First-principles data

SevenNet-0 (machine-learned potential) run on In2GaAlS6 (P-6m2) finished: elastic stiffness constant C44 = 30.45 GPa, ν_VRH = 0.375, polycrystalline longitudinal sound velocity = 4.948 km s⁻¹, polycrystalline shear wave velocity = 2.216 km s⁻¹, Debye temperature from elastic constants = 267.3 K
PET-OMAD-S (machine-learned potential) run on Nb5Al2C3 (R-3m) finished: elastic stiffness constant C44 = 132.8 GPa, ν_VRH = 0.236, polycrystalline longitudinal sound velocity = 6.902 km s⁻¹, polycrystalline shear wave velocity = 4.056 km s⁻¹, Debye temperature from elastic constants = 559.4 K
MACE-MPA-0 (machine-learned potential) run on FeCoPd (I4mm) (remark: doubtful: it relaxed to a cell whose proportions differ from the given one's by over 8%) finished: elastic stiffness constant C44 = 92.71 GPa, ν_VRH = 0.334, polycrystalline longitudinal sound velocity = 4.952 km s⁻¹, polycrystalline shear wave velocity = 2.474 km s⁻¹, Debye temperature from elastic constants = 351.0 K
PET-MAD-S 1.6 (machine-learned potential) run on ilmenite-type ZnGeO3 (R-3) finished: elastic stiffness constant C44 = 32.43 GPa
PET-OMat-S (machine-learned potential) run on Nb4VN5 (P-6m2) finished: elastic stiffness constant C44 = 184.5 GPa
SevenNet-0 (machine-learned potential) run on TaInO2 (P-6m2) finished: elastic stiffness constant C44 = 2.38 GPa, ν_VRH = 0.411, polycrystalline longitudinal sound velocity = 4.025 km s⁻¹, polycrystalline shear wave velocity = 1.567 km s⁻¹, Debye temperature from elastic constants = 213.9 K
DFT (PBEsol) run on PtNiGa2 (P4/mmm) finished: elastic stiffness constant C44 = 54.51 GPa
MACE-MPA-0 (machine-learned potential) run on ZnCdSn2O6 (R3) finished: elastic stiffness constant C44 = 17.74 GPa, ν_VRH = 0.374, polycrystalline longitudinal sound velocity = 5.128 km s⁻¹, polycrystalline shear wave velocity = 2.303 km s⁻¹, Debye temperature from elastic constants = 331.8 K
PET-OMat-S (machine-learned potential) run on InGaAlP3 (P3m1) finished: elastic stiffness constant C44 = 33.65 GPa, ν_VRH = 0.262, calculated Vickers hardness (empirical relation) = 5.995 GPa, polycrystalline longitudinal sound velocity = 5.754 km s⁻¹, polycrystalline shear wave velocity = 3.268 km s⁻¹, Debye temperature from elastic constants = 382.2 K
PET-OMat-S (machine-learned potential) run on MnCoC2O6 (R-3) finished: elastic stiffness constant C44 = 42.28 GPa, ν_VRH = 0.291, polycrystalline longitudinal sound velocity = 6.700 km s⁻¹, polycrystalline shear wave velocity = 3.637 km s⁻¹, Debye temperature from elastic constants = 556.9 K
DFT (PBEsol) run on ZrMoN2 (P-3m1) finished: elastic stiffness constant C44 = 234.5 GPa
PET-OMat-S (machine-learned potential) run on Li2IrMoO6 (R3) finished: elastic stiffness constant C44 = 128.2 GPa
DFT (PBE) run on cristobalite-type GeO2 (P41212) finished: elastic stiffness constant C44 = 42.00 GPa, ν_VRH = 0.068, polycrystalline longitudinal sound velocity = 3.754 km s⁻¹, polycrystalline shear wave velocity = 2.556 km s⁻¹, Debye temperature from elastic constants = 330.5 K [experiment: GeO2 (amorphous): Poisson's ratio = 0.21, transverse speed of sound = 2.21 km/s (290 K); GeO2 (rutile, P42/mnm): longitudinal speed of sound = 8.56 km/s (293 K, Hill average of single-crystal elastic constants, ultrasonic pulse); GeO2 (tetragonal, P42/mnm): Debye temperature = 870 K]
PET-OMat-S (machine-learned potential) run on NbSiC2 (R3m) finished: elastic stiffness constant C44 = 48.33 GPa, ν_VRH = 0.312, polycrystalline longitudinal sound velocity = 7.744 km s⁻¹, polycrystalline shear wave velocity = 4.051 km s⁻¹, Debye temperature from elastic constants = 581.7 K
DFT-LDA run on ordered Sn0.25Si0.75 (P-4m2), on the lattice of GeSi3 finished: elastic stiffness constant C44 = 38.72 GPa
DFT (PBE) run on fcc Ir (Fm-3m) finished: elastic stiffness constant C44 = 255.2 GPa [experiment: C44 = 270 GPa (0 K)]
DFT (PBE) run on purple plague (AuAl2) (Fm-3m) finished: elastic stiffness constant C44 = 49.27 GPa, ν_VRH = 0.337, polycrystalline longitudinal sound velocity = 4.564 km s⁻¹, polycrystalline shear wave velocity = 2.261 km s⁻¹, Debye temperature from elastic constants = 285.1 K [experiment: Debye temperature = 192 K (from 197Au recoil-free fraction, Mössbauer recoil-free fraction)]
DFT (PBEsol) run on W (Im-3m) finished: elastic stiffness constant C44 = 146.5 GPa, ν_VRH = 0.297, polycrystalline longitudinal sound velocity = 5.266 km s⁻¹, polycrystalline shear wave velocity = 2.828 km s⁻¹, Debye temperature from elastic constants = 376.7 K [experiment: C44 = 157 GPa (single crystal, 298 K), Poisson's ratio = 0.29 (wire), longitudinal speed of sound = 5.2 km/s (isotropic material), transverse speed of sound = 2.884 km/s (300 K, isotropic average from single-crystal elastic constants), Debye temperature = 400 K (calorimetric, low-temperature limit)]
MACE-MPA-0 (machine-learned potential) run on FeRu (P4/nmm) finished: elastic stiffness constant C44 = 172.6 GPa, ν_VRH = 0.258, polycrystalline longitudinal sound velocity = 6.099 km s⁻¹, polycrystalline shear wave velocity = 3.482 km s⁻¹, Debye temperature from elastic constants = 493.0 K
PET-OMAD-S (machine-learned potential) run on ordered W0.5Mo0.5S3 (P4/mmm) finished: elastic stiffness constant C44 = 15.60 GPa
MACE-MPA-0 (machine-learned potential) run on Zr4Pt3NiGe4 (R3m) finished: elastic stiffness constant C44 = 53.50 GPa, ν_VRH = 0.343, polycrystalline longitudinal sound velocity = 5.060 km s⁻¹, polycrystalline shear wave velocity = 2.472 km s⁻¹, Debye temperature from elastic constants = 308.8 K
MACE-MPA-0 (machine-learned potential) run on Ba2NbPbO6 (P4/mmm) finished: elastic stiffness constant C44 = 42.16 GPa, ν_VRH = 0.283, polycrystalline longitudinal sound velocity = 5.169 km s⁻¹, polycrystalline shear wave velocity = 2.843 km s⁻¹, Debye temperature from elastic constants = 373.0 K
PET-OMat-S (machine-learned potential) run on In2PSb (R3m) finished: elastic stiffness constant C44 = 17.01 GPa, ν_VRH = 0.295, calculated Vickers hardness (empirical relation) = 3.111 GPa, polycrystalline longitudinal sound velocity = 3.743 km s⁻¹, polycrystalline shear wave velocity = 2.018 km s⁻¹, Debye temperature from elastic constants = 212.6 K
PET-OMat-S+D3(BJ) (machine-learned potential) run on Ga3Al3P5As (P3m1) finished: elastic stiffness constant C44 = 36.97 GPa